We ran DFT-r2SCAN on Sr3IrO6 (P21/c) (remark: without LO-TO splitting) and found that its highest optical phonon frequency at Γ is 730 cm-1.
When monoclinic ZnAs2 is calculated with DFT-r2SCAN (remark: without LO-TO splitting), the highest optical phonon frequency at Γ is 271 cm-1.
We ran DFT-r2SCAN on BiNiSe (P213) (remark: without LO-TO splitting) and found that its highest optical phonon frequency at Γ is 198 cm-1.
When Hg3Se2Cl2 (I213) is calculated with r2SCAN+rVV10 (remark: without LO-TO splitting), the highest optical phonon frequency at Γ is 221 cm-1.
We ran r2SCAN+rVV10 on Sr3Ge2As4 (P21/c) (remark: without LO-TO splitting) and found that its highest optical phonon frequency at Γ is 281 cm-1.
When VCo2Ni (R-3m) is calculated with DFT-r2SCAN (remark: without LO-TO splitting), the highest optical phonon frequency at Γ is 319 cm-1.
When KMnGa2(PO4)3·2H2O (C2/c) is calculated with r2SCAN+U (remark: without LO-TO splitting), the highest optical phonon frequency at Γ is 3530 cm-1.
When ordered Cd0.5Zn0.5Te (P-4m2) is calculated with r2SCAN+rVV10 (remark: without LO-TO splitting), the highest optical phonon frequency at Γ is 172 cm-1.
We ran DFT-r2SCAN on fluorite CdF2 (Fm-3m) (remark: without LO-TO splitting) and found that its highest optical phonon frequency at Γ is 313 cm-1. When it is measured, the highest zone-centre phonon is 315 cm⁻¹ (300 K, Raman scattering).
We ran r2SCAN+U on ZnInMoF6 (P312) (remark: without LO-TO splitting) and found that its highest optical phonon frequency at Γ is 490 cm-1.
We ran DFT-r2SCAN on Ca2MgGe2O7 (P-421m) (remark: has imaginary modes; without LO-TO splitting) and found that its highest optical phonon frequency at Γ is 867 cm-1.
When bastnäsite (Ce(CO3)F) is calculated with r2SCAN+U (remark: without LO-TO splitting), the highest optical phonon frequency at Γ is 1569 cm-1.
We ran DFT-r2SCAN on Ag3AsO4 (P-43n) (remark: has imaginary modes; without LO-TO splitting) and found that its highest optical phonon frequency at Γ is 772 cm-1.
We ran DFT-r2SCAN on MgTiIr2 (Fm-3m) (remark: without LO-TO splitting) and found that its highest optical phonon frequency at Γ is 352 cm-1.
When NiGa2S4 (C2) is calculated with DFT-r2SCAN (remark: without LO-TO splitting), the highest optical phonon frequency at Γ is 375 cm-1. In experiments on NiGa2S4 (trigonal layered, P-3m1), the highest zone-centre phonon is 450 cm⁻¹ (single crystal, Raman scattering).
When Cu2MgRh4S8 (R-3m) is calculated with DFT-r2SCAN (remark: without LO-TO splitting), the highest optical phonon frequency at Γ is 398 cm-1.
When FeAl2SnO6 (P1) is calculated with r2SCAN+U (remark: without LO-TO splitting), the highest optical phonon frequency at Γ is 703 cm-1.
When CaNb2O6 (C2/m) is calculated with DFT-r2SCAN (remark: without LO-TO splitting), the highest optical phonon frequency at Γ is 862 cm-1. In the lab, CaNb2O6 (Pbcn) shows a highest zone-centre phonon of 904 cm⁻¹ (powder, FT-Raman at room temperature).
We ran r2SCAN+rVV10 on La2MnInSe5 (Cmc21) (remark: has imaginary modes; without LO-TO splitting) and found that its highest optical phonon frequency at Γ is 224 cm-1.
When CuPdZr2F11 (C2/m) is calculated with DFT-r2SCAN (remark: has imaginary modes; without LO-TO splitting), the highest optical phonon frequency at Γ is 619 cm-1.
When InAlSb2 (I-42d) is calculated with r2SCAN+rVV10 (remark: without LO-TO splitting), the highest optical phonon frequency at Γ is 318 cm-1.
We ran DFT-r2SCAN on NiCrTiS4 (Imma) (remark: without LO-TO splitting) and found that its highest optical phonon frequency at Γ is 397 cm-1.
We ran DFT-r2SCAN on Mg2GeO4 (Fddd) (remark: has imaginary modes; without LO-TO splitting) and found that its highest optical phonon frequency at Γ is 801 cm-1. Experimentally, Mg2GeO4 (Fd-3m) has a highest zone-centre phonon of 777 cm⁻¹ (powder, Raman).
When infinite-layer LaNiO2 is calculated with r2SCAN+U (remark: without LO-TO splitting), the highest optical phonon frequency at Γ is 551 cm-1.